rhombohedral BaBiO3: calculated and measured properties

Volume. Calculations give 16.42 Å³/atom with PET-OMAD-S (machine-learned potential), 16.52 Å³/atom with PET-MAD-S 1.6 (machine-learned potential), 16.09 Å³/atom with DFT-LDA, 17.41 Å³/atom with optB88-vdW, 17.21 Å³/atom with CHGNet 0.3.0 (machine-learned potential), 16.39 Å³/atom with GGA-PBEsol, 16.63 Å³/atom with M06-SX, 16.43 Å³/atom with HSE, 16.41 Å³/atom with r2SCAN+D3(BJ), 16.39 Å³/atom with r2SCAN+rVV10, 16.58 Å³/atom with r²SCAN, 16.76 Å³/atom with vdW-DF-C09, 16.96 Å³/atom with AM05 and 16.46 Å³/atom with SCAN+rVV10. In the lab it is 16.52 Å³/atom (diffraction).

Lattice constant a. Calculations give 6.175 Å with HSE, 6.196 Å with r²SCAN and 6.181 Å with GGA-PBEsol. In the lab it is 6.179 Å (diffraction).

Lattice constant c. Calculations give 14.96 Å with r²SCAN, 14.87 Å with GGA-PBEsol and 14.93 Å with HSE. In the lab it is 15.015 Å (diffraction) and 15.039 Å (diffraction).